Computed values

Compound & Space group & Case & Theory & Remark & Result & experiment \\
\hline
Pb$_2$TiSiO$_6$ & P4/mmm & - & DFT-PBEsol & - & calculated band gap 1.48 eV & - \\
LuYTa$_2$O$_8$ & P2 & - & DFT-PBE & - & directional harmonic mean hole mass ⟨1/m$_h$*⟩⁻¹ 1.931 m_0 & - \\
Cu & Fm-3m & +1.6% [110] uniaxial strain, lateral dimensions fixed & DFT-PBEsol & - & mean nearest-neighbour (NN) spacing 2.519 Å; minimum distance from Cu to its nearest neighbors 2.519 Å; longest Cu bond length in the first coordination shell 2.559 Å & - \\
NiAl$_2$ & I4/mmm & - & PW91 & without LO-TO splitting & top zone-centre optical mode 450 1/cm & - \\
Na2SiO3 & Cmc21 & - & DFT-PBEsol & without LO-TO splitting & top zone-centre optical mode 998 1/cm & - \\
TaTeF$_2$ & P4/mmm & - & DFT-PBEsol & - & near-Fermi-level density of states (DOS, window half-width ≈ 0.2 eV) 0.517 states/eV per atom; average band velocity magnitude at E$_F$ 4.980 10⁵ m/s & - \\
GaAl3As4 & Amm2 & -2.4% biaxial strain in the (100) plane & GW (G0W0@PBE) & - & calculated lowest direct band-gap energy E$_{dir}$ 1.661 eV & unstrained Ga0.25Al0.75As (alloy, F-43m): smallest direct gap 2.42 eV (300 K, Schottky barrier photoresponse) \\
GdPd$_2$Al & Pnma & - & PBE+U & - & largest atomic spin magnetic moment 6.930 μ_B & - \\
hexagonal La2O3 & P-3m1 & +1.6% biaxial strain in the (0001) plane & DFT-r2SCAN & - & directional harmonic mean hole mass ⟨1/m$_h$*⟩⁻¹ 1.786 m_0; E(ε) − E(0) 5.584 meV per atom; mean biaxial stress (tension positive) 3.450 GPa & - \\
Pb$_3$CdSSe$_3$ & R3m & (0001) in-plane biaxial strain of -2% & DFT-PBE & - & directional harmonic mean hole mass ⟨1/m$_h$*⟩⁻¹ 0.232 m_0; E(ε) − E(0) 5.918 meV per atom; mean biaxial stress (tension positive) -1.695 GPa & - \\
TaNbAsBi & Imm2 & - & PET-OMAD-S (machine-learned potential) & - & atomic volume 19.7 Å^3/atom & - \\
GeSiCSn & R3m & - & rev-vdW-DF2 & - & near-Fermi-level density of states (DOS, window half-width ≈ 0.2 eV) 0.209 states/eV per atom & - \\
ZrO$_2$ & P4$_2$/nmc & +2.4% [001] uniaxial strain, lateral dimensions fixed & DFT-PBEsol & - & E(ε) − E(0) 5.246 meV per atom; applied uniaxial stress (σ > 0 for tension) 6.600 GPa & - \\
HfNBr & Pmmn & at a pressure of 6 GPa & PBE+D3(BJ) & - & frequency of the lowest Γ-point optical mode (negative values denote imaginary frequencies) 51.19 1/cm; average electronic part of the relative permittivity 6.088 & - \\
Sr$_2$MgB$_2$O$_6$ & C2/m & - & DFT-PBEsol & - & atomic volume 11.2 Å^3/atom & volume 11.35 Å³/atom (113 K, diffraction) \\
B2 RuHf & - & - & DFT-PBE & - & ρ 13.63 g/cm^3; mean nearest-neighbour (NN) spacing 2.807 Å; a-axis lattice constant 3.241 Å; mean distance d$_{avg}$ of the 8 nearest atoms from the Hf site 2.807 Å & a = 3.225 Å (diffraction) \\
KLaSn$_2$O$_6$ & Amm2 & (010) in-plane biaxial strain of +2% & PET-OMat-S (machine-learned potential) & - & E(ε) − E(0) 8.771 meV per atom; mean biaxial stress (tension positive) 4.736 GPa & - \\
LiB & P6$_3$/mmc & - & DFT-PBE & - & near-Fermi-level density of states (DOS, window half-width ≈ 0.2 eV) 0.140 states/eV per atom & - \\
TiO2 & P3221 & - & DFT-PBEsol & - & electron band mass 1.15 m_0 & TiO2 (anatase, I41/amd): electron mass 1 m_e (approximate) \\
SrCrGeO5 & C2/c & - & PBE+U & - & ΔH$_f$ -2.46 eV atom⁻¹ & - \\
SrHfO3 & Imma & +0.5% uniaxial strain along [100] & PET-MAD-S 1.6 (machine-learned potential) & - & E(ε) − E(0) 0.249 meV per atom; applied uniaxial stress (σ > 0 for tension) 1.188 GPa & - \\
B$_2$S$_2$Te & I4$_1$md & - & PET-OMat-S (machine-learned potential) & - & bulk modulus B 74 GPa & - \\
LiBiI$_4$ & Imma & - & PET-OMat-S (machine-learned potential) & - & atomic volume 40.8 Å^3/atom & - \\
WNb3 & P4/mmm & +0.8% biaxial strain in the (100) plane & revPBE & - & atomic volume 17.9 Å^3/atom & - \\
wurtzite GaP & - & - & DFT (LDA) & without LO-TO splitting & top zone-centre optical mode 377 1/cm & GaP (zinc blende, F-43m): highest zone-centre phonon 367 cm⁻¹ (Raman spectroscopy) \\
Pb3S2Te & I4/mmm & -1.5% uniaxial strain along [001] & DFT (LDA) & - & a-axis lattice constant 4.286 Å; length of lattice vector c 17.75 Å; ρ 8.284 g/cm^3; mean nearest-neighbour (NN) spacing 2.884 Å; minimum distance from Pb to its nearest neighbors 2.835 Å; longest Pb bond length in the first coordination shell 3.104 Å & - \\
LaRh$_3$B & Pm-3m & uniaxial strain ε = +1.5% along [001] & MACE-MPA-0 (machine-learned potential) & - & frequency of the lowest Γ-point optical mode (negative values denote imaginary frequencies) 93.97 1/cm & - \\
AlSn & P-6m2 & uniaxial strain ε = -1.5% along [0001] & DFT (LDA) & without LO-TO splitting & top zone-centre optical mode 238 1/cm & - \\
CuZn$_2$O$_3$ & C2 & - & WC & - & calculated band gap 0.00 eV & - \\
Ru2PtNiGe4 & Pm & +0.8% biaxial strain in the (001) plane & r²SCAN+rVV10 & - & calculated band gap 0.00 eV & - \\
Ti$_6$TaVC$_4$ & Cm & at a pressure of 6 GPa & DFT-PBEsol & - & near-Fermi-level density of states (DOS, window half-width ≈ 0.4 eV) 0.624 states/eV per atom & - \\
Mo$_4$S$_7$Se & Pm & +2.25% [010] uniaxial strain, lateral dimensions fixed & PBE+D3(BJ) & - & E(ε) − E(0) 5.565 meV per atom; applied uniaxial stress (σ > 0 for tension) 4.638 GPa & - \\